Calculated properties

[PET-MAD-S 1.6 (machine-learned potential)] beta-tungsten monoboride (Cmcm): volume = 10 Å³/atom; vs experimental value: WB (I41/amd): volume 10.27 Å³/atom (diffraction)
[GGA-PBEsol] cubic niobium stannide, neutral Sn-on-Nb antisite defect (Sn(Nb)), cell size N_atoms = 32: density of states within about 0.4 eV of the Fermi level = 0.918 states/eV per atom
[PBE+D3(BJ)] Sn2PtS2Se4 (Cm): formation energy = -0.4 eV/atom
[SCAN] orthorhombic ordered Ge0.375Si0.625 (Cmm2), neutral Ge monovacancy (V(Ge)) (next to 1 Ge and 3 Si), cell size N_atoms = 32: calculated gap between filled and empty levels = 0.000 eV
[GGA-PBEsol] IrCo5 (Cmmm), (010) surface, 15.8 Å film: calculated band gap = 0.0 eV
[GGA-PBEsol] hexagonal Laves phase Al2Hf, (10-10) facet, 13.6-Å-thick slab: work function = 4.0 eV
[MEAM (force field)] cubic iron (Fm-3m), neutral single vacancy (V(Fe)), 27-atom cell, μi = μi(pure element): formation energy = 1.8 eV; vs experimental value: Fe (Im-3m): vacancy formation energy 154 kJ/mol
[HSE06] 4H-silicon carbide (P6_3mc): calculated smallest direct gap = 4.423 eV; vs experimental value: SiC (3C, F-43m): smallest direct gap 5.8 eV (X5v-X1c critical point transition, assigned with band calculation, reflectivity)
[GGA-PBEsol] hexagonal CoRh (P-6m2), (11-20) facet, 7.9-Å-thick slab: surface energy = 2.8 J/m2
[GGA-PBEsol] tetragonal Pb2Pd (I4/mcm), (101) facet, 11.3-Å-thick slab: work function = 4.1 eV
[LDA] orthorhombic carbon (Fmmm), sheet, N = 3 layers: cleavage energy = 0.1 J/m2
[LDA] hexagonal ScSe2Te2V (P-6m2), Se-site P (P(Se)), site fraction 1/8 (remark: doubtful: it includes the strain energy of another functional's geometry): substitution energy = 0.8 eV
[PBE+D3(BJ)] monoclinic PtS2Se2Sn (C2/m): mean spacing of the layers = 5.738 Å
[GGA-PBEsol] nickel, (111) facet, 8.0-Å-thick slab: net magnetic moment = 0.7 μB/atom
[r²SCAN+rVV10] Ge4STeSe2 (Pm): formation energy = -0.2 eV/atom
[PBE0@PBE] orthorhombic tantalum(V) oxide (Cmmm), (010) facet, 19.7-Å-thick slab: calculated band gap = 3.4 eV; vs experimental value: Ta2O5 (phase not stated): band gap 4.0 eV (n-type)
[rSCAN] Ti3Co3Ge2Si (P3), Ga substituting for Ge (next to 6 Co and 3 Ti), 1 in 6: density of states within about 0.4 eV of the Fermi level = 0.682 states/eV per atom
[GGA-PBE] tetragonal LaSbTe (P4/nmm), (100) facet, 8.7-Å-thick slab: electron affinity = 4.0 eV
[PBE+D3] trigonal ordered AlP0.5As0.5 (P3m1), (11-20) facet, 11.9-Å-thick slab: ionization energy = 5.4 eV
[MACE-MPA-0+D3(BJ) (machine-learned potential)] monoclinic ordered In0.25Ga0.75Te0.5Se0.25S0.25 (Cm): shear modulus (Hill average) = 14.17 GPa, Young's modulus (Hill average) = 36.29 GPa, highest zone-centre vibration of the computed cell = 273.9 cm⁻¹, energy of mixing from In4Te2SeS and Ga4Te2SeS in the Cm structure = 20.99 meV/atom, Poisson's ratio (Hill average) = 0.280
[SCAN] ZrO2, (100) film, about 8 Å thick, with S for the outermost O: ionization energy = 6.9 eV
[GGA-PBEsol] CrSiTe3, sheet: ionization energy = 4.9 eV
[RPBE] monoclinic ordered Si0.5Ge0.5 (P2/m), Ge-site C (C(Ge)) (next to 1 Ge and 3 Si), site fraction 1/12 (remark: doubtful: it includes the strain energy of another functional's geometry): substitution energy = 2.0 eV
[GGA-PBE] trigonal CMoTi (P3m1) (remark: doubtful: it includes the strain energy of another functional's geometry): formation energy = -0.5 eV/atom